At the DFT (LDA) level, the (110) surface of γ-TiAl (space group P4/mmm) (8.0 Å film) shows a D(E) averaged from about 0.2 eV below to about 0.2 eV above E_F of 1.009 states/eV per atom.
At the DFT (LDA) level, a nanosheet of Cu2STe (space group P4mm) (3-layer) shows a D(E) averaged from about 0.2 eV below to about 0.2 eV above E_F of 0.631 states/eV per atom.
At the DFT (r2SCAN) level, a (11-20) slab of Cs4CdAsP (space group R3m) (t_film = 12.4 Å) shows an ionization energy of 2.24 eV.
According to DFT-PBE, a (010) slab of C54 TiGe2 (t_film = 4.3 Å) has a γ_surf of 1.36 J/m2.
At the DFT-PBE level, Cd substituting for Na (site 1 of 2) in KNa4Cl5 (space group C2/m) (1 in 12) (remark: doubtful: it relaxed to a cell whose proportions differ from the given one's by over 8%) shows a total spin moment per cell of 1 μB and a largest atomic spin magnetic moment of 0.258 μB.
According to DFT (LDA), Cd2SiGeAs4 (space group I-4) (remark: doubtful: the gap is so narrow that the bands may be inverted) has a direction-averaged hole mass m_h (harmonic mean) of 0.048 mₑ.
At the DFT-PBEsol level, the hafnium tantalum carbide Hf6TaC7 (space group C2/m) shows a D(E) averaged from about 0.4 eV below to about 0.4 eV above E_F of 0.179 states/eV per atom.
According to DFT-PBE, face-centered cubic Ir has a lattice parameter along the a axis of 3.868 Å, a density of 22.07 g/cc, a nearest-neighbor distance averaged over all atoms of 2.735 Å and a smallest interatomic separation of 2.735 Å. In the lab, it shows a = 3.839 Å (fcc, 293 K) and a density of 22.5 g/cm³ (cubic).
According to DFT-PBEsol, intermetallic WMo (space group Cmme) has a D(E) averaged from about 0.2 eV below to about 0.2 eV above E_F of 0.549 states/eV per atom and a mean Fermi velocity ⟨v_F⟩ of 7.380 10⁵ m/s.
At the DFT-PBEsol level, a (100) slab of strontium nickel germanide SrNi2Ge2 (space group I4/mmm) (t_film = 12.4 Å) shows a calculated energy gap of 0.00 eV. When bulk SrNi2Ge2 (ThCr2Si2 type, I4/mmm) is measured, the band gap is 0 eV (a metal, no gap).
According to WC, a (001) slab of body-centered cubic Mo (t_film = 7.9 Å) has a calculated energy gap of 0.00 eV. Measurements on bulk Mo (Im-3m) find a band gap of 0 eV (a metal, no gap).
According to HSE06@PBE, a nanosheet of In2SeS (space group R3m) (1-layer-thick film) has a calculated energy gap of 2.46 eV.